Simulation summary

According to DFT (r2SCAN), cubic FeRu2Sn [Fm-3m] has a volume of 14.8 Å³/atom. As measured, it has a volume of 14.91 Å³/atom (diffraction).
At the vdW-DF3-opt2 level, monoclinic OSb2Se2 [C2/m] shows a volume of 23.8 Å³/atom.
At the DFT (r2SCAN) level, rock-salt rubidium fluoride shows a volume of 22.4 Å³/atom. Experimentally, it has a volume of 22.43 Å³/atom (diffraction).
At the DFT (r2SCAN) level, MnCoSi2 [P21] shows a volume of 11.1 Å³/atom.